DFT results

* corundum-type vanadium trioxide (R-3c): revPBE isotropic shear modulus 93.6 GPa, isotropic Young's modulus 242 GPa, isotropic Poisson's ratio 0.293, elastic constant C11 287 GPa, elastic constant C12 124 GPa, elastic constant C13 154 GPa; vs measured: shear modulus = 81.2 GPa (α-Al2O3 type (trigonal), single crystal, 298 K, Hill average, ultrasonic pulse), Poisson's ratio = 0.294 (α-Al2O3 type (trigonal), single crystal, 298 K, Hill average, ultrasonic pulse), C11 = 256 GPa (high-temperature metallic phase, 273 K), C12 = 71 GPa (trigonal, single crystal, 293 K, ultrasonic), C13 = 148 GPa (trigonal, single crystal, 293 K, ultrasonic)
* jadarite (NaLiHSiB3O8): vdW-DF3-opt2 formation energy -2.5 eV/atom
* ThSi2-type barium digermanide: LDA volume 26 Å³/atom; vs measured: volume = 27.76 Å³/atom (diffraction)
* neodymium(III) phosphate (P21/c): revPBE+D3 (remark: of the electrons alone, at long wavelengths) refractive index 1.87, birefringence 0.0772; vs measured: refractive index = 1.795 (monazite, at 589 nm, middle principal value, natural mineral)